Computed values

According to r2SCAN, tetragonal CoHfV2 (P4/nmm) has a magnetic moment of 0.07 μB per atom. According to r2SCAN, tetragonal Cu2O4Pb (I41/a) has a formation energy of -0.85 eV per atom. According to r2SCAN, BiScO4 (P2/c) has a magnetic moment of 0.00 μB per atom. At the r2SCAN+rVV10 level, CrSeI (P-3m1) shows a calculated least direct gap of 1.12 eV. At the r2SCAN level, K5Sr4Ta5Tc4O27 (P4/mmm) shows a shear modulus of 112 GPa and a Young's modulus of 280 GPa. According to r2SCAN+rVV10, triclinic Cr2OSe4Si (P-1) has a formation energy of -1.10 eV per atom. At the PBEsol level, the (11-20) facet of rhombohedral Hf3O (R-3c) shows a work function of 3.84 eV. According to PBEsol+DMFT at 600 K with a fixed double counting, orthorhombic CrNiSi (Pnma) (double counting: fixed, bands: pbesol, kelvin: 600) has a magnetic ions' share of the states at the poorer edge of the gap by DMFT, taken as 0 if there is no gap or a wide band sets it of 0.00 %. At the r2SCAN level, Ta4Cr5B8 (I4/m) shows a density of 10.47 g/cm³, an energy above competing phases of 141 meV/atom, a cohesive energy of 6.30 eV/atom and a states at Fermi level of 0.39 per eV per atom. When Fe2O3 (corundum type, R-3c) is measured, the bulk modulus is 219 GPa (single crystal, 300 K, single-crystal X-ray diffraction). At the r2SCAN+U+rVV10 level, Rh2O3(II)-type Fe2O3 shows a bulk modulus of 220 GPa. At the r2SCAN+rVV10 level, triclinic CuGaGeP3 (P1) shows a formation energy of -0.21 eV per atom. According to r2SCAN, orthorhombic MoPt2Ti (Pmmn) has a volume of 15.3 Å³ per atom. In the lab, Al5Gd3O12 (Ia-3d) shows a density of 5.97 g/cm³ (garnet, theoretical density from lattice constant). At the r2SCAN level, cubic Al5Gd3O12 (Ia-3d) shows a density of 5.98 g/cm³, an energy above competing phases of -7 meV/atom and a cohesive energy of 6.72 eV/atom. According to HSE06, rhombohedral MgN2Ti (R-3m) has a calculated band gap of 1.29 eV. At the r2SCAN+rVV10 level, monoclinic O7ScVW (P21/c) shows a density of 5.20 g/cm³, an energy above competing phases of 75 meV/atom and a cohesive energy of 6.52 eV/atom. According to r2SCAN, the (100) facet of monoclinic CrF7O2Tc2 (C2/c) has a surface energy of 0.82 J/m².